DFT results

NaCl-type thorium nitride was studied in MACE-MPA-0 (machine-learned potential), where its volume per atom equals 17.4 A^3/atom. In experiments on it, the volume is 17.01 Å³/atom (diffraction).
Ga2NP [P-4m2] (under 8 GPa pressure) was studied in MACE-MPA-0 (machine-learned potential), where its volume per atom equals 14.7 A^3/atom.
Within PBE, cubic perovskite barium titanium oxide is found to have a volume per atom of 13.0 A^3/atom. Measurements on BaTiO3 (Pm-3m) find a volume of 12.89 Å³/atom (diffraction).
CSiSn2 [R3m] was studied in PBE, where its volume per atom equals 21.9 A^3/atom.